formula	space group	measured	method	bulk modulus B_0 [GPa]
ordered Cd0.25Zn0.75O	R3m	-	MACE-MPA-0 (machine-learned potential)	113
ZrWTe8	P422	-	PET-MAD-S 1.6 (machine-learned potential)	29
B3 beryllium selenide	-	bulk modulus = 92.2 GPa (zinc blende (B3), powder, 300 K)	GGA-PBEsol	79
TiY2Ge2	P4/mbm	-	PET-OMat-S (machine-learned potential)	85